Experiment gives unstrained MgTe (P63mc) a volume of 32.42 Å³/atom (diffraction). We ran PBE on wurtzite MgTe (P6_3mc, No. 186) (+1% isotropic strain within the (11-20) plane) and found that its volume is 34.8 Å^3/atom.

When FeCoB2 (Pmc21) is calculated with MACE-MPA-0 (machine-learned potential), the formation energy is -0.37 eV atom⁻¹.

When unstrained GaP (zincblende, F-43m) is measured, the smallest direct gap is 2.78 eV (300 K). We ran GW (G0W0 from PBE) on GaP (R-3m, No. 166) (+3.6% isotropic strain within the (0001) plane) and found that its theoretical direct gap E_g,dir is 1.256 eV.

When a sheet of Pb2SSe is calculated with PBE (remark: doubtful), the EA is 2.98 eV.

We ran PBEsol on LaAgO2 (R-3m) and found that its frequency of the lowest Γ-point optical mode (negative values denote imaginary frequencies) is 86.84 cm⁻¹, its ⟨ε_∞⟩ is 4.923, its orientationally averaged refractive index in the long-wavelength limit is 2.219 and its signed birefringence (n_ε − n_ω) is -0.079.

We ran PET-OMAD-S (machine-learned potential) on InLiO (P4/mmm) (remark: without LO-TO splitting) and found that its top zone-centre optical mode is 350 cm⁻¹.

When Ga3AlSb2As2 (Pmm2) is calculated with HSE06@PBE, the theoretical direct gap E_g,dir is 0.852 eV.

When TiSSe (P3m1, No. 156) (using the HfSSe cell parameters) is calculated with PBE+D3(BJ), the elastic modulus C33 is 11.95 GPa and the elastic modulus C44 is 8.85 GPa.

When IrPdNi2Si2Ge2 (Pm) is calculated with PBE+rVV10L, the electronic DOS in a window of about ±0.2 eV centered on the Fermi energy is 0.300 states/eV per atom.

Experimentally, unstrained SiC (27-layer polytype, R3m) has a volume of 10.34 Å³/atom (diffraction). We ran PET-OMat-S (machine-learned potential) on 27R-SiC (+0.5% isotropic strain within the (0001) plane) and found that its volume is 10.6 Å^3/atom.

When Pd2AuHg (Fm-3m, No. 225) is calculated with SevenNet-l3i5 (machine-learned potential), the volume is 17.5 Å^3/atom.

We ran PW91 on Cu2TlSe2 (I4/mmm, No. 139) and found that its volume is 21.7 Å^3/atom.

When Sn4Ge4Te9S3 (P1, No. 1) is calculated with rVV10, the theoretical band gap is 0.28 eV.

When CdSnO2 (P2_1/m, No. 11) (at a pressure of 2 GPa) is calculated with PET-MAD-S 1.6+D3(BJ) (machine-learned potential), the volume is 16.1 Å^3/atom.

We ran r2SCAN on CdZn3Se2Te2 (Pm) (-1.2% biaxial strain in the (001) plane) and found that its longest Te–neighbour distance in the first coordination sphere is 2.794 Å and its strain along the (001) plane normal is 0.925 %.

When ZrSn3S8 (C2/m, No. 12) is calculated with MACE-MPA-0+D3(BJ) (machine-learned potential), the formation energy is -0.80 eV atom⁻¹.